Calculated properties

formula	space group	system	method	atomic volume [Å3/atom]	expt.
HfZrO2Se2	Pmm2	-	rSCAN	20	-
Zr5S4	#87	(001)-plane biaxial strain: -0.75%	SevenNet-l3i5 (machine-learned potential)	21	-
Y3Cu2Pd2Ga4	Cm	+1.5% biaxial strain in the (001) plane	PBEsol	18	-
AlSiGe2C3N	#6	-	HISS+SOC	11	-
ordered Mg0.5Zn0.5O	#156	-	LDA	12	-
FePt3Ni2	#1	Cm ordering	EAM (force field)	13	-
CaEuMg4Cu4	P-1	-	HSE12s	23	-
Cu2ZnTiS4	I-4	-	r²SCAN+D3(BJ)	19	-
ZrCu2Sn	P63/mmc	-3.6% biaxial strain in the (0001) plane	PET-OMat-S (machine-learned potential)	17	-
Ag3CuRu2	#38	(001)-plane biaxial strain: -1.5%	r²SCAN	15	-
gamma-titanium aluminide	-	-	PET-OMAD-S (machine-learned potential)	16	-
Ta2O5	Pmmn	-0.5% uniaxial strain along [100]	PET-OMat-S+D3(BJ) (machine-learned potential)	14	unstrained Ta2O5 (Pmmm): volume = 12.73 Å³/atom (diffraction)
α-ThSi2-type lanthanum disilicide	-	-	TM	21	-
PdAg6	#166	-	GFN1-xTB (tight binding)	19	-
carbon disulphide	#136	P = 0.5 GPa	PBEsol+D3(BJ)	22	-
HfCo2Ni2In3	P-4m2	-	MACE-MPA-0 (machine-learned potential)	15	-